At the r²SCAN level, Sr8In (I4/mmm) shows an unscreened free-electron (Drude) plasma energy of 2.29 eV, an energy of the lowest-lying plasmon of 8.30 eV, a plasmonic quality factor −ε_1/ε_2 at 633 nm of 0.87, a total solar absorptance of an opaque surface of 38 %, a T_lum (film thickness 10 nm) of 51 % and an energy width ΔE of the hyperbolic window of 0.00 eV. At the r²SCAN level, Au8In2Sb (C2/m) shows an ε_2 at 3 eV excluding the intraband (Drude) term of 8.1 and an ε_2 at 5 eV excluding the intraband (Drude) term of 4.8. At the HSE level, SrCaIn2Br6 (R3) shows a theoretical direct band gap of 4.30 eV and a theoretical band gap with SOC of 4.16 eV. At the r²SCAN level, La4AgGa12 (Im-3m) shows a plasma frequency ω_p of 3.97 eV, an rms band velocity at the Fermi level of 5.92 ×10⁵ m/s and a ρλ of 20.0 ×10⁻¹⁶ Ω m². At the r²SCAN level, Pt7AlSi2 (I4/mmm) shows a volume of 15 Å³ per atom. According to r²SCAN, ScIrZn (P-62m) has an ε_2 at 0.5 eV excluding the intraband (Drude) term of 50, an ε_2 at 0.75 eV excluding the intraband (Drude) term of 55, an ε_2 at 1 eV excluding the intraband (Drude) term of 32, an ε_2 at 1.25 eV excluding the intraband (Drude) term of 31, an ε_2 at 1.5 eV excluding the intraband (Drude) term of 35 and an ε_2 at 2 eV excluding the intraband (Drude) term of 11. At the r2SCAN+U level, Ac2MnInO6 (C2/m) shows a zz component of the Mn electric-field-gradient tensor in its principal axis system of -2.16 ×10²¹ V/m², a manganese electric field gradient (EFG) asymmetry parameter of 0.49, an absolute value of the nuclear quadrupole coupling constant of manganese of 17.2 MHz, a Mn NQR frequency ν_NQR (highest line) of 4.95 MHz, a zz component of the In electric-field-gradient tensor in its principal axis system of -8.75 ×10²¹ V/m² and an indium electric field gradient (EFG) asymmetry parameter of 0.41. According to r²SCAN, La2Ni2Ag (P4/mbm) has a 5d-projected local density of states at the Fermi level per eV per lanthanum atom of 1.02, a 4f-projected local density of states at the Fermi level per eV per lanthanum atom of 0.088, a 3d-projected local density of states at the Fermi level per eV per nickel atom of 0.40 and a 4d-projected local density of states at the Fermi level per eV per silver atom of 0.052. According to r2SCAN+rVV10, CrAmO6 (C2) has a local magnetic moment on Am of 2.57 μ_B. At the r²SCAN level, Zr3Tc (Immm) shows a zz component of the Tc electric-field-gradient tensor in its principal axis system of 7.93 ×10²¹ V/m², a technetium electric field gradient (EFG) asymmetry parameter of 0.12, an absolute value of the nuclear quadrupole coupling constant of technetium of 24.7 MHz and a Tc NQR frequency ν_NQR (highest line) of 4.12 MHz. At the r²SCAN level, Ca3NiIn3Si2 (P-62m) shows a number of electrons in occupied 3d states per Ni atom of 9.0, a normalized first moment of the occupied Ni 3d projected density of states about E_F of -1.34 eV, a number of electrons in occupied 5s states per In atom of 1.2, a normalized first moment of the occupied In 5s projected density of states about E_F of -5.71 eV, a number of electrons in occupied 5p states per In atom of 2.5 and a normalized first moment of the occupied In 5p projected density of states about E_F of -2.81 eV. According to r2SCAN+U+rVV10, K2Fe2O(C2O4)2Cl2·4H2O (Fdd2) has an energy above the convex hull of 72 meV atom⁻¹ and a density of 2.31 g/cm3. At the r²SCAN level, SrAg2As2 (I4/mmm) shows a stiffness coefficient c11 of 109 GPa, a stiffness coefficient c12 of 28.0 GPa, a stiffness coefficient c13 of 57.6 GPa, a stiffness coefficient c33 of 99.2 GPa, a stiffness coefficient c44 of 8.0 GPa and a stiffness coefficient c66 of 17.7 GPa. According to r²SCAN, Hf2Ni3Au (P4mm) has a N(E_F) with SOC of 0.38 per eV per atom. At the r²SCAN level, Cu5Al6 (Immm) shows an enthalpy of formation of -0.2 eV per atom. At the HSE level, MnSc2NpO8 (Cmmm) shows a theoretical E_gap of 2.6 eV. At the r²SCAN level, BaZnSi (P-6m2) shows a volume of 27 Å³ per atom. Measurements on BaZnSi (P63/mmc) find a volume of 26.90 Å³/atom (diffraction). At the r²SCAN level, TlMo6Se8 (R-3) shows an average volume of thallium atoms by Bader partitioning of 28.0 Å3, an average volume of molybdenum atoms by Bader partitioning of 14.3 Å3 and an average volume of selenium atoms by Bader partitioning of 27.5 Å3. At the r²SCAN level, L10 Ni2FeGa (I4/mmm) shows a R(450 nm) of 57 %, a R(550 nm) of 57 %, a R(633 nm) of 53 % and a R(650 nm) of 51 %. According to r²SCAN, Na2CeInS4 (P2/m) has a local magnetic moment on Ce of 0.96 μ_B. At the r²SCAN level, MgCu4Ag (F-43m) shows an average QTAIM charge of Mg of 1.61 e, an average QTAIM charge of Cu of -0.32 e and an average QTAIM charge of Ag of -0.35 e. According to r2SCAN+rVV10 shifted to the HSE06 gap, K3ErTm2Se6 (C2/m) has a refractive index along c* at a wavelength of 589 nm of 2.30, a refractive index along the a axis at 589 nm of 2.45 and a b-axis refractive index at 589 nm of 2.45. At the r²SCAN level, La2Pd3AuSn2 (P3m1) shows a real permittivity ε′ at 633 nm of 0.83 and an optical dielectric constant (imaginary part, 633 nm) of 8.8. According to r²SCAN, Cs2RbOs3O12 (R-3m) has a volume of 16 Å³ per atom.